DFT results

Crystal  Space group  System  Functional  Remark  Mean atomic volume [Å3/atom]  observed
lithium yttrium bromide  #225  -  r2SCAN meta-GGA  -  31.4  -
nickel monosilicide  #59  8 GPa  DFT (PBEsol)  -  10.8  NiSi (Pnma) at ambient pressure: volume = 12.15 Å³/atom (diffraction)
ordered Mg0.5Hg0.5Se  #156  -  SevenNet-l3i5 (machine-learned potential)  -  29.0  -
PAsO4  Pnma  -2% biaxial strain in the (100) plane  DFT-LDA  -  11.4  unstrained PAsO4 (Pnma): volume = 12.71 Å³/atom (diffraction)
Mo2Al  #225  -  SevenNet-l3i5 (machine-learned potential)  -  18.4  -
wurtzite zinc(II) sulfide  #186  under biaxial strain of -3.6% in the (11-20) plane  DFT (PBE)  -  19.4  unstrained ZnS (P63mc): volume = 19.81 Å³/atom (diffraction)
Zn3Se2S  #36  -  MACE-MPA-0+D3(BJ) (machine-learned potential)  -  21.8  -
YHfRu2  P4/mmm  -  AM05  -  17.7  -
ordered ZnS0.5Se0.5  #156  uniaxial strain ε = -1.5% along [11-20]  DFT (PBE)  -  21.7  -
ZnCdAl  #99  uniaxial strain ε = -3% along [110]  PET-OMat-S (machine-learned potential)  -  19.0  -
Ca3SeTe2  #187  -  rev-vdW-DF2  -  30.4  -
LaIrGe3  I4mm  at 4 GPa  r2SCAN meta-GGA  -  19.3  -
SmCoCu4Sn  Pnma  -  DFT (PBE)  -  15.7  -
ordered VS0.5Se1.5  #156  -  DFT-LDA  doubtful  18.1  -
Ga3AsSb2  #156  -  BLYP+D3  -  28.7  -
ordered Hf0.5Zr0.5Ge0.5Si0.5O4  #82  under biaxial strain of +0.8% in the (001) plane  DFT (PBE)  -  10.5  -